DFT results

Within PBEsol, Zn substituting for Ni in Ti3Ni4Ge2Si2 (C2/m) (1 in 12) is found to have a substitution energy E_sub of 1.52 eV. Within PBEsol, the (11-20) surface plane of CoPt (R3m, no. 160) (4.0 Å thick) is found to have a mean density of states in a window of roughly ±0.2 eV centred on EF of 1.431 states/eV per atom, an electron spin polarization in an energy window around EF of -57.96 % and a maximum local spin moment of 2.100 μB. Within HSE06, Cu4Si2SeS5 (Cm, no. 8) is found to have a calculated electronic band gap of 2.40 eV. ZrTi5Fe4Cu2 (I4/mmm, no. 139) was studied in MS2 (remark: doubtful: it includes the strain energy of another functional's geometry), where its E_mix (ref. Zr3Fe2Cu and Ti3Fe2Cu, both P4/mmm) equals 35.50 meV atom⁻¹. Within HSE06, SrEuCa12 (R-3, no. 148) is found to have a magnetic moment per atom of 0.62 μB/atom. The (110) surface plane of ScPdNiGa (F-43m, no. 216) (4.3 Å thick) was studied in r2SCAN, where its average nearest-neighbour interatomic distance equals 2.499 angstrom, its film thickness measured between the outermost atomic centers equals 2.467 angstrom and its minimum atomic pair distance r_min equals 2.447 angstrom. Within HSE06, Hf8C4N (R-3m) is found to have a mean density of states in a window of roughly ±0.4 eV centred on EF of 0.268 states/eV per atom. Within HSE06, the neutral Ti vacancy (VTi) in Ti2W2N3 (I4/mmm, no. 139) (calculated in a cell of 35 atoms) is found to have a mean density of states in a window of roughly ±0.4 eV centred on EF of 0.297 states/eV per atom. Within PBEsol, an Ag substitutional on Mn (AgMn) in defect chalcopyrite MnGa2Se4 (1 out of 5) is found to have a net μ_spin per cell of 19 μB and a maximum local spin moment of 4.085 μB. Within PET-OMat-S (machine-learned potential), Sb substituting for S in BeCd3S4 (P-43m) (1 in 16) is found to have a substitution energy E_sub of 2.67 eV. The (10-10) surface plane of InBiO2 (R-3m, no. 166) (8.7 Å thick) was studied in r2SCAN (remark: doubtful), where its workfunction equals 3.74 eV. A Sn substitutional on Ge (Sn_Ge) in Cr3Si-type V3Ge (1 out of 8) was studied in LDA, where its mean density of states in a window of roughly ±0.4 eV centred on EF equals 1.283 states/eV per atom. Within B1WC, Sr4PBiO (I4mm) is found to have a calculated largest energy gap near the Fermi level of 1.706 eV and a calculated energy of the lowest unoccupied state relative to the highest occupied state of 1.706 eV. Within PET-OMat-S (machine-learned potential), neutral In on the Te site (InTe) (next to 1 Ga and 5 In) in ordered In0.625Ga0.375Te (I4/mmm, no. 139) (relative to the pure elements, supercell of 32 atoms) is found to have an E_form of 0.86 eV. Within PBEsol, W2MoN3 (P-6m2) is found to have a mean density of states in a window of roughly ±0.2 eV centred on EF of 0.526 states/eV per atom, a Hill-averaged shear modulus GH of 171.0 GPa, a Young's modulus E in the Hill approximation of 448.0 GPa, an elastic stiffness c11 of 671.7 GPa, an elastic stiffness c12 of 208.2 GPa and an elastic stiffness c13 of 263.7 GPa. Within LDA, the neutral Cd vacancy (VCd) (site 2 of 5) in MgCd5SeTe5 (Pm, no. 6) (calculated in a cell of 24 atoms) is found to have a calculated largest energy gap near the Fermi level of 0.748 eV and a calculated energy of the lowest unoccupied state relative to the highest occupied state of 0.000 eV. TaTi5C4Si2 (P-3m1) was studied in HSE06, where its mean density of states in a window of roughly ±0.4 eV centred on EF equals 0.256 states/eV per atom. Within HSE06, BeCd3Se4 (P-43m, no. 215) is found to have a V/N of 25.5 Å3/atom. The (110) surface of VIr3In2 (P4/mmm) (4.1 Å film) was studied in LDA, where its mean density of states in a window of roughly ±0.2 eV centred on EF equals 0.770 states/eV per atom. LiAgCuTaTe4 (P222) was studied in PBEsol, where its Hill-averaged shear modulus GH equals 7.92 GPa, its Young's modulus E in the Hill approximation equals 20.61 GPa, its Γ-point frequency of the computational cell's topmost phonon branch equals 369.0 cm-1, its E_mix (ref. Ag2CuTaTe4 and Li2CuTaTe4, both P-42m) equals -2.370 meV atom⁻¹, its VRH Poisson's ratio equals 0.301 and its polycrystalline P-wave velocity equals 2.142 km/s. NbNi2Zn3 (P4/mmm, no. 123) was studied in PET-OMat-S (machine-learned potential), where its elastic stiffness c44 equals 106.6 GPa, its VRH Poisson's ratio equals 0.364, its polycrystalline P-wave velocity equals 4.914 km/s, its S-wave velocity of the polycrystalline material equals 2.272 km/s and its Debye temperature derived from elastic moduli equals 320.6 K. A two-dimensional (2D) nanosheet of Sb3AsS6 was studied in r2SCAN (remark: doubtful), where its CBM depth below vacuum equals 4.37 eV. Within HSE06, a Cu substitutional on Te (CuTe) (4-fold site) in Ga2Te5 (I4/m, no. 87) (1 out of 20) is found to have a calculated largest energy gap near the Fermi level of 0.529 eV, a calculated energy of the lowest unoccupied state relative to the highest occupied state of 0.529 eV, a net μ_spin per cell of 1 μB and a maximum local spin moment of 0.246 μB. As measured, Ga2Te5 (I4/m) has a smallest direct gap of 1.36 eV (film, optical absorption corrected for scattering). A neutral O interstitial in Ca2La4As3N2 (I4/mmm) (33-atom cell) was studied in PBEsol, where its mean density of states in a window of roughly ±0.4 eV centred on EF equals 0.143 states/eV per atom.